| Formula | Symmetry | Theory | Remark | Result | measured |
|---|---|---|---|---|---|
| In6TeO12 | R-3 | HSE06 | - | theoretical min. direct gap 2.98 eV; theoretical band gap including spin-orbit coupling 2.98 eV; volumetric mass density 7.19 g/cm^3; energy relative to the most stable decomposition products 13 meV per atom | - |
| K2W3Mo3Se6 | P-6 | HSE06 | - | theoretical min. direct gap 0.67 eV | - |
| MgCd2(O2)3 | C2/m | r²SCANh | - | theoretical min. direct gap 3.26 eV; volumetric mass density 5.36 g/cm^3; energy relative to the most stable decomposition products 250 meV per atom | - |
| Cs2Sr(O2)2 | I-42d | HSE06 | - | theoretical min. direct gap 4.45 eV | - |
| In3TaS4 | I-43m | HSE06 | - | theoretical min. direct gap 2.62 eV | - |
| Cs3Tl2Cl5 | Cmmm | HSE06 | - | theoretical min. direct gap 4.24 eV | - |
| Ga4Hf3O12 | R3 | HSE06 | - | theoretical min. direct gap 5.02 eV | - |
| Fr2PoSe4 | Cmcm | r²SCAN+rVV10 | - | theoretical min. direct gap 1.28 eV | - |
| TaI4 | Cmc21 | HSE06 | - | theoretical min. direct gap 1.26 eV; theoretical band gap including spin-orbit coupling 0.98 eV | - |
| HgCo2O4 | Fd-3m | r2SCAN | - | theoretical min. direct gap 1.37 eV | - |
| Sr2LuO2(BO3) | Pm | HSE06 | - | theoretical min. direct gap 5.10 eV; volumetric mass density 5.63 g/cm^3; energy relative to the most stable decomposition products 125 meV per atom | - |
| Mg2SiS4 | I-42m | r²SCANh | - | theoretical min. direct gap 5.07 eV; volumetric mass density 2.07 g/cm^3; energy relative to the most stable decomposition products 53 meV per atom | - |
| Ag3Au2In5Se10 | Cm | HSE06 | - | theoretical min. direct gap 1.42 eV | - |
| ordered MgTe0.25Se0.75 | P-6m2 | r²SCAN+rVV10 | - | theoretical min. direct gap 2.00 eV | - |
| Ba2BeP2 | Pnma | r²SCAN+rVV10 | - | theoretical min. direct gap 0.44 eV | - |
| Li5PrO4 | I-4 | HSE06 | 4f levels left out | theoretical min. direct gap 4.37 eV | - |
| half-Heusler ZrIrSb | - | PBE | - | theoretical min. direct gap 1.55 eV | smallest direct gap = 1.9 eV (powder, diffuse reflectance) |
| TlBI4 | I-4 | HSE06 | - | theoretical min. direct gap 3.53 eV | - |
| CsBi2F7 | C2/m | HSE06 | - | theoretical min. direct gap 5.48 eV | - |
| zinc-blende ZnPo | - | HSEsol | - | theoretical min. direct gap 0.45 eV; volumetric mass density 7.36 g/cm^3; energy relative to the most stable decomposition products -320 meV per atom | density = 7.2 g/cm³ (sphalerite) |
| Li2MnO2 | P-3m1 | HSE06 | - | theoretical min. direct gap 4.40 eV | - |
| TlAgS | Pnma | HSE06 | - | theoretical min. direct gap 1.40 eV | - |
| cotunnite-type ZrO2 | Pnma | HSE06 | - | theoretical min. direct gap 4.41 eV | ZrO2 (monoclinic, P21/c): smallest direct gap = 5.3 eV (electron energy loss spectroscopy) |
| NOF | Pnma | HSE06+D3 | - | theoretical min. direct gap 5.34 eV; volumetric mass density 1.54 g/cm^3; energy relative to the most stable decomposition products 15 meV per atom | NOF (solid): density = 1.719 g/cm³ (solid, below melting point) |